First-principles data

* Ti2Pd3 intermetallic [No. 63]: PW91 computed VBM–CBM gap 0.0 eV
* L12 NiPt3 [Pm-3m], -3.6% biaxial strain in the (110) plane: SCAN cell volume per atom 14 Å³ per atom
* Ga2SeTe2, atomically thin sheet, keeping the Sb2SeTe2 lattice: PBEsol (remark: doubtful) DOS within ~0.2 eV of EF 0.670 states/eV per atom
* B3AlN2Sb2 [Pmm2]: PET-OMAD-S (machine-learned potential) minimum optical phonon frequency ω_min at the Γ point (imaginary modes negative) 47.67 cm-1
* lanthanum ruthenium iron boride (La3Ru4Fe4B6) [No. 42]: r2SCAN (remark: doubtful: it includes the strain energy of another functional's geometry) E_form -0.3 eV atom⁻¹
* Hg3PO4Br [P213], on the lattice of Hg3PO4Cl: PBEsol computed VBM–CBM gap 2.3 eV
* Li2InSn [Fm-3m], at 2 GPa: PBEsol (remark: doubtful) DOS within ~0.2 eV of EF 0.271 states/eV per atom, Fermi-surface average of vF 11.52 10⁵ m/s
* As2SiTeO8 [No. 6]: HSE06@PBE computed VBM–CBM gap 2.7 eV
* rock salt hafnium nitride [No. 225]: PBE (remark: without LO-TO splitting) highest-frequency Γ mode without LO–TO splitting 490 cm-1
* lanthanum titanium bismuth oxide (La2TiBiO6) [No. 146], at a pressure of 4 GPa: PBEsol max. atomic spin moment ms 0.095 μ_B
* ordered In0.5Ga0.5Se [No. 187]: LDA+SOC computed VBM–CBM gap 0.2 eV
* 4H-SiC [P63mc], -2.4% biaxial strain in the (0001) plane, other dimensions held: PBE εs 10; vs observed: unstrained SiC (4H, P63mc): static permittivity = 9.7 (300 K)
* ordered Si0.5Ge0.5 [No. 51]: PBE bulk modulus K 75 GPa
* barium hafnium niobium oxide (Ba2HfNbO6) [No. 123], at a pressure of 8 GPa: LAK DOS within ~0.2 eV of EF 0.223 states/eV per atom
* alpha-chromia: WC net magnetization 1.2 μB per atom
* lithium hydride [No. 225], +2% [111] uniaxial strain: PBE minimum optical phonon frequency ω_min at the Γ point (imaginary modes negative) 568.8 cm-1, ⟨ε∞⟩ 4.357; vs observed: unstrained LiH (Fm-3m): electronic permittivity = 3.6 (table mostly at 300 K)
* PdSe2 [P63/mmc], at 3 GPa: revPBE (remark: doubtful: it includes the strain energy of another functional's geometry) enthalpy difference with respect to the octahedral 1T structure 258.4 meV atom⁻¹
* HgMg3S2Se2 [No. 156]: PBE E_form -1.0 eV atom⁻¹
* cubic inverse perovskite Ca3GeO: HSE06 computed VBM–CBM gap 0.6 eV; vs observed: Ca3GeO (Imma): optical gap = 0.8 eV (from a Tauc plot for a direct gap, at room temperature, by diffuse reflectance, on a pressed powder)
* CuInSi2O6 [No. 15]: PBEsol cell volume per atom 14 Å³ per atom
* SnZnSeTe [Pm], -1% biaxial strain in the (001) plane: PBEsol cell volume per atom 27 Å³ per atom
* NbMoAl10 [R-3], -1% uniaxial strain along [0001]: PBEsol cell parameter a 4.976 Å, length of lattice vector c 26.06 Å, ρ_calc 4.090 g/cm^3, average distance from each atom to its closest neighbor 2.699 Å, smallest first-neighbour distance of aluminum 2.691 Å, maximum distance from Al to its first-shell neighbors 2.965 Å
* Co4Al3Fe intermetallic [No. 123], +3% (100) biaxial strain: r2SCAN max. atomic spin moment ms 3.018 μ_B
* FeB-type TiSi [Pnma], +0.75% biaxial strain in the (001) plane: revPBE DOS within ~0.2 eV of EF 0.310 states/eV per atom